HSE06 hybrid DFT gives AlCoNbNi (#216) (remark: doubtful) a formation energy from the elements of -0.49 eV atom⁻¹. DFT-LDA predicts that GePTa2 (#7) (remark: doubtful: it includes the strain energy of another functional's geometry) has a formation energy from the elements of -0.53 eV atom⁻¹. r2SCAN meta-GGA gives AsPSiZn (#9) a CBM effective mass of 0.35 mₑ. PBEsol+DMFT gives Mo2RhIr (Pmmm) a calculated band gap Eg of 0.00 eV. HSE06 hybrid DFT gives MgTi2Mo (P4/mmm) a θD from the mean sound velocity of 278.5 K. HSE06 hybrid DFT predicts that ScCuSi (P63/mmc) (+1.6% biaxial strain in the (0001) plane) (remark: without LO-TO splitting) has an ω_max(Γ) of 328 cm⁻¹. GGA-PBEsol predicts that Ta2V4CN2 (C2) has a bulk resistivity at room temperature of 30.9 μΩ cm. r2SCAN meta-GGA predicts that zinc-blende GeSi (ε_biax = +2.4% in the (111) plane) (remark: without LO-TO splitting) has an ω_max(Γ) of 408 cm⁻¹. Experiment gives Si0.5Ge0.5 (diamond-type random alloy, Fd-3m) a highest zone-centre phonon of 490 cm⁻¹ (film, 300 K, Raman scattering). r2SCAN meta-GGA gives LaNbS4 (#13) (remark: without LO-TO splitting) an ω_max(Γ) of 419 cm⁻¹. GGA-PBEsol gives Au2V (#71) (remark: not the ground state) a DOS within ~0.2 eV of EF of 1.098 states/eV per atom, a mean Fermi velocity ⟨vF⟩ of 2.166 10⁵ m/s, a degree of spin polarisation around EF of 70.68 %, a modulus of rigidity (Hill average) of 45.11 GPa, a Hill Young's modulus EH of 124.4 GPa and a highest spin magnetic moment among all atomic sites of 1.537 Bohr magnetons. HSE06 hybrid DFT gives Ca6FNPbSn (#216) a cell volume per atom of 23.8 Å³ per atom. HSE06 hybrid DFT predicts that Cu4InLu (#216) has a cell volume per atom of 15.5 Å³ per atom. OFR2 gives AsAu2Cs3PRb (#6) a directionally averaged hole effective mass (harmonic mean) of 1.097 mₑ. r2SCAN meta-GGA predicts that K2LiNaSSe (#25) (ε_biax = -1% in the (100) plane) has a lattice constant a of 4.579 angstrom, a length of lattice vector b of 4.507 angstrom, a cell parameter along the c axis of 7.262 angstrom, a D_calc of 2.428 g/cm^3, a mean nearest-neighbour (NN) spacing of 2.881 angstrom and a shortest center-to-vertex distance in the K coordination polyhedron of 3.224 angstrom. PBEsol+DMFT predicts that Ti3Nb3Ir2 (R32) has a calculated band gap Eg of 0.00 eV. DFT-LDA gives CoFeGe4Mn2Y2 (#21) (remark: doubtful: it includes the strain energy of another functional's geometry) a formation energy from the elements of -0.45 eV atom⁻¹. r2SCAN meta-GGA predicts that LaAuSe2 (C2/m) (-3% biaxial strain in the (001) plane) has a total (electronic + ionic) dielectric constant of 13.9. GGA-PBEsol gives MnOsAl (P4/nmm) (+2% uniaxial strain along [100]) a min. optical phonon freq. at Γ (imag. as negative) of 126.0 cm⁻¹. r2SCAN meta-GGA gives LiPdSnY (#216) a cell volume per atom of 18.9 Å³ per atom. GGA-PBEsol gives Li2ZnSc2Se4S (Cm) a modulus of rigidity (Hill average) of 9.94 GPa, a Hill Young's modulus EH of 27.43 GPa, a maximum phonon frequency at Γ (simulation cell) of 382.3 cm⁻¹, a VRH Poisson's ratio of 0.381, a vL (polycrystal) of 3.815 km s⁻¹ and a transverse wave speed cT in a polycrystalline solid of 1.676 km s⁻¹. GGA-PBEsol predicts that MgNi2Zr (#225) (sheared by +2.25% between the [001] and [110] axes) (remark: without LO-TO splitting) has an ω_max(Γ) of 308 cm⁻¹. HSE06 hybrid DFT predicts that Cd3Mg2SSe4 (#160) (ε_biax = +0.75% in the (0001) plane) has a calculated band gap Eg of 2.04 eV. HSE06 hybrid DFT gives MoSe8W3 (#187) (ε_biax = -1.2% in the (0001) plane) a calculated band gap Eg of 1.47 eV. r2SCAN+D3(BJ)-ATM gives Na2AuCuSe2 (C2/m) (remark: doubtful) a total (electronic + ionic) dielectric constant of 18.6. GGA-PBEsol predicts that CuNbRu (#107) has a min. optical phonon freq. at Γ (imag. as negative) of 170.1 cm⁻¹, an ab-plane electron-phonon resistivity at 300 K of 77.16 μΩ cm, a c-axis electron-phonon resistivity at 300 K of 57.38 μΩ cm, an electron-phonon coupling constant λ of 1.750 and an electron mean free path at 300 K of 10.48 nm. MACE-MPA-0 (machine-learned potential) predicts that SnGe7Si4 (P1) (+1.6% biaxial strain in the (001) plane) has a cell volume per atom of 23.7 Å³ per atom. r2SCAN meta-GGA predicts that ScInW2N6 (Pm) (-3% biaxial strain in the (100) plane, other dimensions held) has an E(ε) − E(0) of 27.71 meV per atom and an average in-plane stress (tensile positive) of -11.04 GPa. OFR2 predicts that N3NbTa2 (#38) has a DOS within ~0.4 eV of EF of 0.083 states/eV per atom. MS-PBEl gives Cu2HgGeTe2SSe (Cm) (+2.4% uniaxial strain along [001]) a DOS within ~0.2 eV of EF of 0.082 states/eV per atom, an E(ε) − E(0) of 2.775 meV per atom and a tension-positive uniaxial stress of 1.675 GPa. r2SCAN meta-GGA predicts that AgAl3Ge2Y3 (#189) has an ab-plane electron-phonon resistivity at 300 K of 48.73 μΩ cm, a c-axis electron-phonon resistivity at 300 K of 75.57 μΩ cm, an electron-phonon coupling constant λ of 0.520 and an electron mean free path at 300 K of 4.559 nm. GGA-PBEsol predicts that Ti2CSi (Imm2) (remark: without LO-TO splitting) has an ω_max(Γ) of 637 cm⁻¹. AM05 predicts that PdNiGe (P4/nmm) (remark: without LO-TO splitting) has an ω_max(Γ) of 298 cm⁻¹.